Computed values

SCAN run on orthorhombic BaAu2HfS4 (I222) finished: computed Eg = 1.54 eV
HSE06 run on rhombohedral Sn5S2SeTe2 (R-3m) finished: computed Eg = 0.00 eV
HSEsol run on hexagonal Li6AsBi (P-6m2) finished: computed Eg = 0.65 eV
LDA run on monoclinic C14H8Se2 (P21/c) finished: computed Eg = 2.31 eV
LDA run on tetragonal NbRu2Ni3Al4 (P4mm) finished: computed Eg = 0.00 eV
LDA run on Re3S4Se2 (P3m1) finished: computed Eg = 0.00 eV
HSEsol run on triclinic KRbSe2O8F2 (P1) finished: computed Eg = 5.17 eV
PBE0 run on hexagonal PbZnSSe (P63mc) finished: computed Eg = 2.23 eV
r2SCAN+rVV10 run on trigonal Mn2Ir3Ge (P-3m1), at 6 GPa finished: computed Eg = 0.00 eV
HSE06 run on Ag4Cd2SiGeS8 (Pm), +1% biaxial strain in the (001) plane finished: computed Eg = 2.03 eV
TPSSh run on α-CaH2 finished: computed Eg = 3.99 eV
HSE06+D3(BJ) run on ZrTeS4 (P2/m) finished: computed Eg = 1.49 eV
HSEsol run on PbZn3Te4 (R3m) finished: computed Eg = 1.18 eV
MN15-L run on cubic SF6 (Im-3m), at 6 GPa finished: computed Eg = 8.59 eV
PBEsol+SOC run on orthorhombic In2CuCrS4 (Amm2) finished: computed Eg = 0.00 eV
PBEsol run on rhombohedral PdPt2Si4 (R-3m), -2.4% biaxial strain in the (0001) plane, other dimensions held finished: computed Eg = 0.00 eV
HSE06 run on HfPt2Se5Te (P3m1), +1.5% biaxial strain in the (0001) plane, other dimensions held finished: computed Eg = 0.26 eV
r2SCAN-L run on tetragonal CoRu2Au (P4/mmm) finished: computed Eg = 0.00 eV
LDA run on FeCdSn5 (Ama2) finished: computed Eg = 0.00 eV
PBEsol run on tetragonal PtAg3 (I4/mmm), on the lattice of PtZn3 finished: computed Eg = 0.00 eV
HSE06+D3 run on NiAs-type MgTe finished: computed Eg = 1.46 eV [experiment: MgTe (phase not stated): band gap = 3.5 eV (approximate value)]
HSE06 run on rhombohedral Mg2Zn3SSe4 (R3m), +3% biaxial strain in the (10-10) plane, other dimensions held finished: computed Eg = 2.35 eV
MN15 run on monoclinic ZrO2 (P21/c), +6.75% shear strain between [100] and [010] finished: computed Eg = 7.01 eV [experiment: unstrained ZrO2 (P21/c): band gap = 5.5 eV]
HSE12 run on scheelite GdAsO4, on the lattice of GdTaO4 finished: computed Eg = 6.18 eV